formula	symmetry	system	theory	result	expt.
Sn$_2$CoCa$_2$O$_7$	P-42$_1$m, no. 113	-	PBE+U	a-axis length 8.414 Å; c lattice constant 5.524 Å	-
FeB-type HfSi	Pnma	-	DFT-PBEsol	a-axis length 6.842 Å; b-axis length 3.765 Å; c lattice constant 5.210 Å; calculated density 10.22 g/cm³; mean nearest-neighbour (NN) spacing 2.572 Å; minimum first-shell distance around Si 2.455 Å	a = 6.889, b = 3.772, c = 5.223 Å (diffraction, on the paper's own axes), density 10.27 g/cm³ (FeB type)
Mn$_2$BiSbO$_6$	R3, no. 146	+0.75% biaxial strain in the (0001) plane	DFT-PBEsol	a-axis length 5.561 Å; c lattice constant 13.63 Å; calculated density 7.323 g/cm³; mean nearest-neighbour (NN) spacing 2.023 Å; minimum first-shell distance around O 1.947 Å; first-shell O bond distance (max.) 2.139 Å	-
BiKO$_2$	R-3m, no. 166	-	DFT-PBE	a-axis length 3.627 Å; c lattice constant 18.98 Å; calculated density 6.455 g/cm³; mean nearest-neighbour (NN) spacing 2.546 Å; minimum first-shell distance around O 2.457 Å; first-shell O bond distance (max.) 2.457 Å	-
Sc2InAl2N5	C2/m	+1% biaxial strain in the (010) plane	DFT-PBEsol	a-axis length 10.22 Å; b-axis length 3.087 Å; c lattice constant 7.681 Å; calculated density 5.178 g/cm³; mean nearest-neighbour (NN) spacing 2.115 Å; minimum first-shell distance around Sc 2.133 Å	-
Hg$_3$PbSeTe$_3$	P4/mmm, no. 123	at 4.5 GPa	DFT-PBEsol	a-axis length 5.937 Å; c lattice constant 5.843 Å; calculated density 10.24 g/cm³; mean nearest-neighbour (NN) spacing 2.922 Å; minimum first-shell distance around Se 2.922 Å; first-shell Se bond distance (max.) 2.969 Å	-
Ga$_2$PSb	R3m, no. 160	-1.2% biaxial strain in the (11-20) plane	DFT-PBE	a-axis length 4.119 Å; c lattice constant 40.20 Å; calculated density 4.880 g/cm³; mean nearest-neighbour (NN) spacing 2.463 Å; minimum first-shell distance around Ga 2.357 Å; first-shell Ga bond distance (max.) 2.666 Å	-
Ba2CuO2Te	P4/mmm	-	DFT-PBE	a-axis length 4.149 Å; c lattice constant 7.991 Å; calculated density 6.010 g/cm³; mean nearest-neighbour (NN) spacing 2.564 Å; minimum first-shell distance around Ba 2.752 Å; first-shell Ba bond distance (max.) 2.752 Å	-
ZrTaNb2N4	Pmm2	-	DFT-PBEsol	a-axis length 3.001 Å; b-axis length 5.504 Å; c lattice constant 5.200 Å; calculated density 9.940 g/cm³; mean nearest-neighbour (NN) spacing 2.196 Å; minimum first-shell distance around Ta 2.194 Å	-
Hf2ZrTi2N5	Imm2	-	DFT-r2SCAN	a-axis length 3.138 Å; b-axis length 4.440 Å; c lattice constant 15.68 Å; calculated density 9.332 g/cm³; mean nearest-neighbour (NN) spacing 2.199 Å; minimum first-shell distance around Ti 2.184 Å	-
CuRh2O4	Fd-3m	-	DFT-PBEsol	a-axis length 8.479 Å; calculated density 7.264 g/cm³; mean nearest-neighbour (NN) spacing 2.006 Å; minimum first-shell distance around Rh 2.031 Å; first-shell Rh bond distance (max.) 2.031 Å	-
AlGa$_2$In$_2$As$_5$	R3m, no. 160	-	DFT-PBEsol	a-axis length 4.128 Å; c lattice constant 50.64 Å; calculated density 5.136 g/cm³; mean nearest-neighbour (NN) spacing 2.487 Å; minimum first-shell distance around As 2.443 Å; first-shell As bond distance (max.) 2.636 Å	-
diamond cubic Si	Fd-3m	at 3 GPa	DFT-PBE	a-axis length 5.411 Å; calculated density 2.354 g/cm³; mean nearest-neighbour (NN) spacing 2.343 Å; average distance from the Si site to its 4 nearest neighbors 2.343 Å	Si (Fd-3m): density 2328 kg/m³ (300 K, n-type); Si (face-centred cubic, Fd-3m) at ambient pressure: a = 5.431 Å
Ni$_3$Cr$_4$LiO$_{12}$	Im-3, no. 204	-	PBE+U	a-axis length 7.331 Å	-
Ni4AgCuSn2	R-3m	-	DFT-PBE	a-axis length 4.302 Å; c lattice constant 21.22 Å; calculated density 9.429 g/cm³; mean nearest-neighbour (NN) spacing 2.573 Å; minimum first-shell distance around Cu 2.530 Å; first-shell Cu bond distance (max.) 2.614 Å	-
Sn	I4/mmm, no. 139	-	DFT-PBEsol	a-axis length 7.983 Å; c lattice constant 4.642 Å; calculated density 5.330 g/cm³; mean nearest-neighbour (NN) spacing 2.824 Å	Sn (white tin, I41/amd): density 7.28 g/cm³ (293 K)
MoWTe4	P-6m2	-	rVV10	a-axis length 3.598 Å; c lattice constant 14.24 Å; calculated density 8.219 g/cm³; mean nearest-neighbour (NN) spacing 2.767 Å	-
GaInAsSb	Pmm2, no. 25	-	DFT-PBE	a-axis length 4.360 Å; b-axis length 4.396 Å; c lattice constant 6.227 Å; calculated density 5.304 g/cm³; mean nearest-neighbour (NN) spacing 2.626 Å; minimum first-shell distance around Sb 2.679 Å	-
NbC	F-43m, no. 216	+1.5% uniaxial strain along [111]	DFT-PBE	a-axis length 4.838 Å; calculated density 6.157 g/cm³; mean nearest-neighbour (NN) spacing 2.092 Å; minimum first-shell distance around C 2.092 Å; first-shell C bond distance (max.) 2.104 Å; avg. transverse strain ε$_T$ -0.500 %	unstrained NbC (cubic, Fm-3m): density 7.82 g/cm³ (theoretical (fully dense))
InGaPAs	P3m1	-	DFT-PBE	a-axis length 4.119 Å; c lattice constant 6.838 Å; calculated density 4.800 g/cm³; mean nearest-neighbour (NN) spacing 2.510 Å	-
Tl2TaNbS5O	Pmmm	at 3 GPa	DFT-PBEsol	a-axis length 4.391 Å; b-axis length 4.790 Å; c lattice constant 9.599 Å; calculated density 7.064 g/cm³; mean nearest-neighbour (NN) spacing 2.458 Å; minimum first-shell distance around O 2.196 Å	-
cubic perovskite YAlO3	Pm-3m	-	DFT-PBEsol	a-axis length 3.672 Å; calculated density 5.498 g/cm³; mean nearest-neighbour (NN) spacing 1.988 Å; minimum first-shell distance around O 1.836 Å; first-shell O bond distance (max.) 1.836 Å	YAlO3 (perovskite, Pnma): density 5.37 g/cm³ (single crystal)
MoWO$_6$	-	2D sheet	DFT-PBE	a-axis length 3.740 Å; b-axis length 3.776 Å; mean nearest-neighbour (NN) spacing 1.803 Å; vertical height h between the lowest and highest atoms 6.467 Å; first-shell W bond distance (max.) 1.943 Å	-
Bi$_3$CuGd$_5$	P-62m, no. 189	-	PBE+U	a-axis length 9.442 Å; c lattice constant 6.562 Å	-
TiSiO4	Cmmm	+1.6% biaxial strain in the (001) plane	DFT-PBE	a-axis length 6.396 Å; b-axis length 6.462 Å; c lattice constant 2.782 Å; calculated density 4.042 g/cm³; mean nearest-neighbour (NN) spacing 1.851 Å; minimum first-shell distance around Ti 1.926 Å	-
BaSrZr2O6	P4/mmm	at 8 GPa	DFT-PBE	a-axis length 4.139 Å; c lattice constant 8.276 Å; calculated density 5.896 g/cm³; mean nearest-neighbour (NN) spacing 2.231 Å; minimum first-shell distance around Zr 2.042 Å; first-shell Zr bond distance (max.) 2.096 Å	-
Al$_3$Ni$_2$Eu	Cmcm, no. 63	-	PBE+U	a-axis length 10.34 Å; b-axis length 7.776 Å; c lattice constant 5.138 Å	-
Al$_3$PAsSb	Cm, no. 8	+4.5% biaxial strain in the (001) plane	DFT-PBEsol	a-axis length 14.13 Å; b-axis length 4.263 Å; c lattice constant 5.559 Å; calculated density 3.394 g/cm³; mean nearest-neighbour (NN) spacing 2.473 Å; minimum first-shell distance around As 2.475 Å	-
HfMnO$_3$	R3c, no. 161	-	DFT-PBE	a-axis length 5.384 Å; c lattice constant 14.47 Å; calculated density 7.718 g/cm³; mean nearest-neighbour (NN) spacing 2.064 Å	-
W2MoS6	P3m1	-	r²SCAN+D3(BJ)	a-axis length 3.170 Å; c lattice constant 18.55 Å; calculated density 6.750 g/cm³; mean nearest-neighbour (NN) spacing 2.403 Å; minimum first-shell distance around S 2.400 Å; first-shell S bond distance (max.) 2.405 Å	-
Cd$_3$Sn$_5$O$_8$	Cm, no. 8	+2.4% biaxial strain in the (001) plane	rVV10	a-axis length 24.08 Å; b-axis length 4.102 Å; c lattice constant 6.034 Å; calculated density 5.960 g/cm³; mean nearest-neighbour (NN) spacing 2.155 Å; minimum first-shell distance around Cd 2.258 Å	-
In$_3$AlSc$_2$N$_6$	C2/m, no. 12	-	DFT-r2SCAN	a-axis length 5.547 Å; b-axis length 9.633 Å; c lattice constant 5.510 Å; calculated density 6.525 g/cm³; mean nearest-neighbour (NN) spacing 2.184 Å; β angle of the conventional unit cell 109.5 deg	-